We ran GW (G0W0@PBE) on ScTaO4 (No. 115) and found that its calculated band gap E_g is 3.80 eV.

We ran HSE06@PBE on GaP and found that its calculated band gap E_g is 2.23 eV. In the lab, GaP (F-43m) shows a band gap of 2.26 eV (300 K).

We ran HSE03 on Ge2As2Te5 (No. 164) (+2.4% equibiaxial strain in (0001)) (remark: doubtful: the step to a band edge, which was taken from another method's bands, may not hold here) and found that its calculated band gap E_g is 0.34 eV.

We ran B3LYP on Sn4S5Se3 (No. 156) (-1.5% equibiaxial strain in (0001)) and found that its calculated band gap E_g is 1.20 eV. Experiment gives unstrained SnS1.25Se0.75 (alloy, P-3m1) an optical gap of 1.71 eV (300 K, piezoreflectance).

When Cd3STe2 (Cm) (+2.4% biaxial strain in the (001) plane) is calculated with HSE06@PBE, the calculated band gap E_g is 0.81 eV.

We ran GFN1-xTB (tight binding) on GeSi5 (No. 12) (under uniaxial strain of -4.5% in the [010] direction) and found that its calculated band gap E_g is 0.00 eV.

When rutile HfO2 (No. 136) is calculated with GGA-PBE, the calculated band gap E_g is 4.00 eV. In the lab, HfO2 (amorphous) shows a band gap of 5.7 eV (electron energy loss spectroscopy).

When RbNaPb2Cl6 (No. 123) (P = 6 GPa) is calculated with HSE06+D3(BJ), the calculated band gap E_g is 2.05 eV.

When WMoSe3Te (P3m1) (-1.5% uniaxial strain along [1-100]) is calculated with DFT-LDA, the calculated band gap E_g is 0.64 eV.

We ran HSE06+D3(BJ) on InGa2N2As (No. 8) and found that its calculated band gap E_g is 0.00 eV.

We ran LDA (VWN) on GeZn2PSb (No. 99) (P = 6 GPa) and found that its calculated band gap E_g is 0.00 eV.

When Ga2TeSe (No. 187) (under uniaxial strain of -1% in the [11-20] direction) is calculated with PBE+D3(BJ), the calculated band gap E_g is 0.24 eV. When GaTe0.5Se0.5 (alloy, monoclinic, C2/m) is measured, the band gap is 1.8 eV (nanostructure, photoluminescence).